{"compound": "CuGa2AsS2", "space_group": "I-4m2", "method": "PBEsol+D3(BJ)", "lowest optical phonon frequency at Γ (imaginary shown as negative) [cm-1]": 63.89}
{"compound": "NbIr3", "space_group": "Pm-3m, cubic", "system": "+1% [111] uniaxial strain", "method": "PET-OMAD-S (machine-learned potential)", "atomic volume [Å3/atom]": 15, "expt.": "unstrained NbIr3 (Pm-3m): volume = 14.72 Å³/atom (diffraction)"}
{"compound": "VMo2N3", "space_group": "R32", "method": "WC", "atomic volume [Å3/atom]": 9}
{"compound": "Mo2SnP", "space_group": "Pmn21, orthorhombic", "method": "LDA", "electronic density of states near the Fermi level (within about 0.2 eV) [states/eV per atom]": 0.691}
{"compound": "InAl", "space_group": "Cmcm", "method": "PBEsol", "remark": "without LO-TO splitting", "ω_max(Γ) [cm-1]": 264}
{"compound": "RbTaSCl4", "space_group": "C2, monoclinic", "method": "r2SCAN50", "computed band gap [eV]": 6.2}
{"compound": "LaYS2", "space_group": "R3m, rhombohedral", "method": "vdW-DF3-opt1", "atomic volume [Å3/atom]": 23}
{"compound": "MgSn2S3", "space_group": "Immm, orthorhombic", "method": "AM05", "ΔE_f [eV/atom]": -0.7}
{"compound": "Hg2Be3S3Te2", "space_group": "R3m, rhombohedral", "method": "PBEsol", "electronic density of states near the Fermi level (within about 0.2 eV) [states/eV per atom]": 0.113}
{"compound": "Hf2TiSiC4", "space_group": "P3m1, trigonal", "method": "PBEsol", "bulk elastic modulus [GPa]": 167}
{"compound": "cubic Laves phase TaCr2", "method": "OFR2", "computed band gap [eV]": 0.0}
{"compound": "ordered Sc0.5In0.5N", "space_group": "I41/amd, tetragonal", "method": "PBEsol", "total (electronic + ionic) dielectric constant": 46}
{"compound": "In2Al3P4As", "space_group": "R3m", "system": "on the lattice of In2Ga3P4As", "method": "LDA", "computed band gap [eV]": 0.5}
{"compound": "Ge3O4", "space_group": "P21/c", "system": "+1.5% uniaxial strain along [001]", "method": "r2SCAN+rVV10", "computed lowest direct bandgap [eV]": 2.935}
{"compound": "Li3As", "space_group": "Fm-3m, cubic", "method": "PET-OMat-S+D3(BJ) (machine-learned potential)", "atomic volume [Å3/atom]": 13, "expt.": "Li3As (P63/mmc): volume = 16.27 Å³/atom (diffraction)"}
{"compound": "CoNiCuAl2", "space_group": "P3m1, trigonal", "system": "applied [0001]–[1-100] shear of +3%", "method": "PBEsol", "remark": "without LO-TO splitting", "ω_max(Γ) [cm-1]": 412}
{"compound": "Bi2OS2", "space_group": "P4/nmm, tetragonal", "system": "under biaxial strain of -3% in the (110) plane", "method": "rVV10", "remark": "without LO-TO splitting", "ω_max(Γ) [cm-1]": 460}
{"compound": "Cs4Au2HCl", "space_group": "P2/m, monoclinic", "method": "PET-OMat-S (machine-learned potential)", "atomic volume [Å3/atom]": 45}
{"compound": "CdPbSnS3", "space_group": "Pmn21, orthorhombic", "method": "PBEsol", "crystallographic density D_x [g/cm³]": 6.397, "avg. NN distance r_NN [angstrom]": 2.632, "lattice parameter a [angstrom]": 3.933, "unit-cell edge length b [angstrom]": 5.966, "unit-cell edge length c [angstrom]": 11.83, "mean bond length at the Pb site for 6-fold coordination [angstrom]": 2.968}
{"compound": "Ca2FeCo3Si2P2", "space_group": "C2", "system": "+1.2% biaxial strain in the (001) plane", "method": "PET-MAD-S 1.6 (machine-learned potential)", "atomic volume [Å3/atom]": 14}
{"compound": "Mg3Y2La", "space_group": "P4/mmm", "method": "MACE-MPA-0 (machine-learned potential)", "polycrystalline shear modulus in the Voigt-Reuss-Hill approximation [GPa]": 24.17, "isotropic Young's modulus in the Voigt–Reuss–Hill (VRH) scheme [GPa]": 60.19, "elastic modulus C11 [GPa]": 56.21, "elastic modulus C12 [GPa]": 30.97, "elastic modulus C13 [GPa]": 31.53, "elastic modulus C33 [GPa]": 53.52}
{"compound": "MnTa2O6", "space_group": "C2/m, monoclinic", "method": "evGW0@r2SCAN", "computed band gap [eV]": 4.5}
{"compound": "KLi2SbSe4", "space_group": "I-42m, tetragonal", "method": "r²SCAN", "atomic volume [Å3/atom]": 28}
{"compound": "SrHOBr", "space_group": "P3m1, trigonal", "method": "AFQMC", "atomization energy per atom [eV/atom]": 4.239}
{"compound": "ordered ScMoSn0.75Ge0.25", "space_group": "I4mm, tetragonal", "system": "using the Sc4Nb4Sn3Ge cell parameters", "method": "r²SCAN", "electronic density of states near the Fermi level (within about 0.4 eV) [states/eV per atom]": 0.820}
{"compound": "NbZrN", "space_group": "P4/nmm, tetragonal", "method": "PBEsol", "computed band gap [eV]": 0.0}
{"compound": "K2H2TeS", "space_group": "Cm, monoclinic", "method": "PBEsol", "highest Gamma-point phonon wavenumber of the calculated cell [cm-1]": 3950, "E_mix (ref. KHTe and KHS, both P1) [meV atom⁻¹]": 9.861}
{"compound": "Ag2Cu", "space_group": "P4/nmm, tetragonal", "method": "WC", "remark": "without LO-TO splitting", "ω_max(Γ) [cm-1]": 221}
{"compound": "ZrSe2S6", "space_group": "C2/m", "method": "r2SCAN+D3(BJ)", "crystallographic density D_x [g/cm³]": 3.682, "avg. NN distance r_NN [angstrom]": 2.477, "lattice parameter a [angstrom]": 11.94, "unit-cell edge length b [angstrom]": 3.589, "unit-cell edge length c [angstrom]": 10.28, "conventional-cell β [°]": 115.3}
{"compound": "Sc2IrSn", "space_group": "P4/mmm", "method": "PBEsol", "bulk elastic modulus [GPa]": 102}
{"compound": "CaY2InS", "space_group": "P4/mmm", "method": "PBEsol", "bulk elastic modulus [GPa]": 60}
{"compound": "Hf2GaN", "space_group": "P63/mmc", "system": "+0.5% uniaxial strain along [1-100]", "method": "HSE06", "atomic volume [Å3/atom]": 15}